Calculated properties

r2SCAN+rVV10 run on Ag₄Ba₃ (Immm) finished: V/N = 33 Å³/atom
DFT (r2SCAN) run on GeSi7C8 (P63mc), (10-10) surface (remark: may be polar) finished: E_surf = 3.1 J/m^2
hybrid DFT (HSE06) run on In₄O₉Y₂ (P6₃cm) finished: calculated band-gap energy = 3.0 eV
DFT (r2SCAN) run on CoGe₃La (I4mm) finished: V/N = 19 Å³/atom; vs experimental value: volume 18.67 Å³/atom (diffraction)
DFT (r2SCAN) run on BO₃Sc (Cmcm) finished: shear modulus = 111 GPa, modulus of elasticity in tension = 279 GPa
the study of adsorption in HSE06+D4 (starting from r2SCAN+rVV10's structures) run on Be2SnGeP4 (P2221), (010) surface, slab: large finished: energy of adsorption of CO from the D4-corrected HSE06 hybrid functional = -0.73 eV
r2SCAN with spin-orbit coupling run on BeN₄SiSnZn (Pc) finished: valence-band-edge spin splitting calculated with r²SCAN = 0.000 meV, VBM k-linear spin-splitting strength (r2SCAN+SOC) = 0.04 eV Å, Rashba contribution to the spin texture at the valence band edge (r2SCAN) = 0.00 %, r2SCAN spin splitting at the conduction band minimum = 0.000 meV, coefficient of the k-linear term in the conduction-band-edge spin splitting calculated with r2SCAN = 0.01 eV Å
DFT (r2SCAN) run on α′-Ga₂S₃ (Cc), (010) facet, alternative termination finished: E_surf = 0.5 J/m^2
hybrid DFT (HSE06) run on Bi₄CaO₉ (P2/c) finished: calculated band-gap energy = 2.2 eV
r2SCAN+rVV10 run on Ag₂Hg₂SbZr₁₅ (P4₂/m), (130) facet finished: E_surf = 2.0 J/m^2
r2SCAN (on a learned potential's structures, which DFT didn't relax again where its forces were small, with any size correction from that potential's own relaxations) run on InMgNiO₆Ta (R3), ion: Cu, by: interstitial, directions: 1 finished: interstitial Cu migration barrier along the lowest-energy path = 1.10 eV
r2SCAN+rVV10 run on Ba₂Ge₅N₈ (Pmn2₁) finished: V/N = 14 Å³/atom